{"compound": "Na2CdSi2O6", "space_group": "Pmn21, No. 31", "method": "r²SCAN", "average volume per atom [Å3/atom]": 12.3}
{"compound": "Cs3Ag2Br7", "space_group": "I4/mmm, No. 139", "method": "r²SCAN+rVV10", "average volume per atom [Å3/atom]": 33.9}
{"compound": "DyBi2O4I", "space_group": "P4/mmm", "experimental value": "volume = 18.23 Å³/atom (diffraction)", "method": "r²SCAN", "average volume per atom [Å3/atom]": 18.5}
{"compound": "Rb2AcReN4", "space_group": "Pmn21", "method": "r²SCAN", "average volume per atom [Å3/atom]": 21.9}